In experiments on CuAlS2 (I-42d), the volume is 18.57 Å³/atom (diffraction). CuAu-ordered copper aluminum disulfide was studied in OFR2, where its volume per atom equals 18.1 Å3/atom.

Within GGA-PBEsol, monoclinic BaAu2SnO2Se2 in C2 is found to have a volume per atom of 25.1 Å3/atom.

Mg5SSe4 in I4/mmm was studied in SevenNet-l3i5 (machine-learned potential), where its frequency of the lowest Γ-point optical mode (negative values denote imaginary frequencies) equals 60.92 cm^-1.

Within r²SCAN+D3(BJ), rhombohedral Pd3SeS5 in R3 is found to have a volume per atom of 17.8 Å3/atom.

rhombohedral perovskite lanthanum aluminate (sheared by +0.75% between the [1-100] and [11-20] axes) was studied in r2SCAN meta-GGA (remark: doubtful: the cell may not be fully relaxed), where its frequency of the lowest Γ-point optical mode (negative values denote imaginary frequencies) equals 27.81 cm^-1.

rhombohedral PdPbF6 in R-3 ((0001) plane strained biaxially by +2%) was studied in HSE06 hybrid DFT (remark: doubtful: it relaxed to a cell whose proportions differ from the given one's by over 8%; without LO-TO splitting), where its highest phonon wavenumber at q = 0 (without LO–TO splitting) equals 575 cm^-1.

Within GGA-PBEsol, Ba3PtO4 in I4/mmm (remark: doubtful) is found to have a conduction-band effective mass of 0.49 m_e.

VRu2Zn in P4/mmm (at 16 GPa) was studied in HSE06 hybrid DFT (remark: without LO-TO splitting), where its highest phonon wavenumber at q = 0 (without LO–TO splitting) equals 322 cm^-1.

Within GGA-PBEsol, rhombohedral CsScSe2 in R-3m (remark: without LO-TO splitting) is found to have a highest phonon wavenumber at q = 0 (without LO–TO splitting) of 267 cm^-1.

Within r2SCAN meta-GGA, orthorhombic Hf3TaC4 in Pmmm is found to have a formation enthalpy of -1.07 eV atom⁻¹.

hexagonal BaZnGe in P6_3/mmc (lattice fixed to that of CaZnGe) was studied in GGA-PBEsol (remark: without LO-TO splitting), where its highest phonon wavenumber at q = 0 (without LO–TO splitting) equals 251 cm^-1.

tetragonal W2GeP in P4mm was studied in SOGGA11, where its formation enthalpy equals -0.13 eV atom⁻¹.

Within PBEsol+DMFT, tetragonal Sr2NiZnN in P4/mmm is found to have a maximum dynamically screened moment of a d shell in the paramagnetic state of 0.000 μB, a largest equal-time local magnetic moment of any d shell of 0.638 μB and a m*/m_band of 1.004.

As measured, MgS (Fm-3m) has a refractive index of 2.271 (at 589 nm, 298 K). As measured, MgS (rock salt, Fm-3m) has an electronic permittivity of 5.1. Within r2SCAN meta-GGA, trigonal magnesium sulfide in P3m1 is found to have a frequency of the lowest Γ-point optical mode (negative values denote imaginary frequencies) of 48.60 cm^-1, a one-third of the trace of the high-frequency dielectric tensor of 3.759, a polarization-averaged long-wavelength refractive index of 1.939 and a birefringence Δn (n_e − n_o) of 0.014.

rhombohedral Te2Se in R3m ((0001) plane strained biaxially by -1.2%) was studied in r²SCAN+D3(BJ), where its frequency of the lowest Γ-point optical mode (negative values denote imaginary frequencies) equals 83.59 cm^-1, its average κ_L at room temperature equals 2.657 W/(m·K), its phonon thermal conductivity κ_ph in the plane normal to c at room temperature equals 3.501 W/(m·K), its κ_L,c(300 K) equals 0.969 W/(m·K) and its average lattice thermal conductivity of the isotopically pure crystal at room temperature equals 2.673 W/(m·K).

rhombohedral In5As2Sb3 in R3m ((11-20) plane strained biaxially by +0.75%) was studied in PET-OMAD-S (machine-learned potential) (remark: without LO-TO splitting), where its highest phonon wavenumber at q = 0 (without LO–TO splitting) equals 204 cm^-1.

Within GGA-PBEsol, tetragonal Rb2SrIn in P4/mmm is found to have a volume per atom of 52.5 Å3/atom.

tetragonal B2PAs in I-42d (-4.5% strain along [110], no Poisson relaxation) was studied in EV93, where its calculated min. direct gap equals 0.960 eV.

orthorhombic WV2Si6 in C222 was studied in GGA-PBEsol, where its B_0 equals 203 GPa.

orthorhombic Ga5Al3Sb4As4 in Amm2 (uniaxial [100] strain of -3%) was studied in r2SCAN meta-GGA, where its longest Sb–X distance (X = first-shell neighbor) equals 2.635 angstrom and its average lateral strain equals 0.673 %.

TiAs2S6 in R3 (-1.5% biaxial strain in the (0001) plane) was studied in r²SCAN+D3(BJ), where its volume per atom equals 22.9 Å3/atom.

cubic Ta2WIr in Fm-3m was studied in HSE06 hybrid DFT (remark: without LO-TO splitting), where its highest phonon wavenumber at q = 0 (without LO–TO splitting) equals 195 cm^-1.

rhombohedral Ga2TeSe in R3m was studied in r²SCAN+rVV10, where its harmonic mean of the directional hole effective masses equals 0.271 m_e.

tetragonal Ti5Rh3 in P4/mmm was studied in GGA-PBEsol, where its frequency of the lowest Γ-point optical mode (negative values denote imaginary frequencies) equals 85.83 cm^-1, its basal-plane resistivity due to electron-phonon scattering at room temperature equals 36.27 μΩ-cm, its c-axis electron-phonon resistivity at room temperature equals 143.4 μΩ-cm, its electron-phonon coupling constant λ equals 0.583 and its electron mean free path at room temperature equals 3.637 nm.

orthorhombic Sn4Se3Te in Pmmm was studied in GGA-PBEsol, where its formation enthalpy equals -0.39 eV atom⁻¹.

Within PET-MAD-S 1.6+D3(BJ) (machine-learned potential), Rb2TiCl2Br4 in C2/m is found to have a B_0 of 18 GPa.

triclinic diphosphorus trisulfide in P-1 was studied in PET-OMat-S+D3(BJ) (machine-learned potential), where its highest Γ-point phonon frequency of the simulation cell equals 487.4 cm^-1.

In the lab, TiTe2 (P-3m1) shows a formation enthalpy of -50.9 kcal/mol, or -0.736 eV/atom. cubic titanium ditelluride in Fd-3m was studied in GGA-PBEsol, where its formation enthalpy equals -0.66 eV atom⁻¹.

cubic CeAg2In in Fm-3m was studied in PBEsol+D3, where its net magnetic moment μ equals 0.15 Bohr magnetons per atom.

Within MACE-MPA-0 (machine-learned potential), monoclinic CaGe4O9 in C2 is found to have a volume per atom of 12.6 Å3/atom.

4H-SiC in P63mc (+1% biaxial strain in the (10-10) plane, other dimensions held) was studied in Tersoff (force field), where its energy relative to the unstrained structure equals 3.678 meV atom⁻¹ and its ⟨σ_∥⟩ (tension positive) equals 5.718 GPa.

Experiment gives unstrained NiSi2 (Fm-3m) a volume of 13.17 Å³/atom (diffraction). Within MACE-MPA-0 (machine-learned potential), cubic nickel disilicide in Fm-3m ((110) plane strained biaxially by +2.25%) is found to have a volume per atom of 13.7 Å3/atom.